DFT results

crystal; symmetry; case; functional; mean atomic volume [Å3/atom]; experimental value
AlIn₂Ga₂As₅; Cm; -; HSE06 hybrid DFT; 25.0; -
germanium dioxide; Pna2₁; -0.5% uniaxial strain along [100]; r2SCAN+rVV10; 14.7; unstrained GeO2 (P42/mnm): volume 9.20 Å³/atom (diffraction)